At the HISS level, MgLu3O (space group #221) shows a computed band gap of 0.00 eV.
According to DFT (r2SCAN), MgHgO2 (space group R-3m) (+2.4% uniaxial strain along [0001], other dimensions held) (remark: doubtful: two programs disagree under PBEsol) has a computed band gap of 1.95 eV.
According to HISS, ordered Nb2Te0.75Se0.25 (space group #107) has a computed band gap of 0.00 eV.
According to WC, LaNi2Ge (space group #166) has a computed band gap of 0.00 eV.
According to AM05, Ti2GaSb3 (space group #115) has a computed band gap of 0.00 eV.
According to DFT (r2SCAN), Nb2Mn3Sn (space group #166) has a computed band gap of 0.00 eV.
In the lab, unstrained MgSiN2 (wurtzite-type superstructure, orthorhombic, Pna21) shows a band gap of 5.6 eV (powder, X-ray absorption and emission spectroscopy). According to hybrid DFT (HSE06), MgSiN2 (space group #160) (constrained to the MgGeN2 lattice) has a computed band gap of 2.32 eV.
At the HSE06+D3(BJ) level, Hf2PtS4Se2 (space group #156) shows a computed band gap of 1.16 eV.
In experiments on ZrS2 (P-3m1), the band gap is 1.68 eV (n-type). At the DD-r2SCANH level, ZrS2 (space group #186) shows a computed band gap of 1.85 eV.
At the hybrid DFT (HSE06) level, Al3PSb2 (space group #44) shows a computed band gap of 1.52 eV.
As measured, unstrained ZnSiP2 (I-42d) has a band gap of 2.08 eV (300 K, pseudodirect, reflectance spectra). At the GLLB-SC level, chalcopyrite ZnSiP2 ((100) in-plane biaxial strain of +2%, no out-of-plane cell relaxation) shows a computed band gap of 2.38 eV.
At the hybrid DFT (HSE06) level, Nb2Pd3 (space group #71) (-3% axial strain in the [010] direction) shows a computed band gap of 0.00 eV.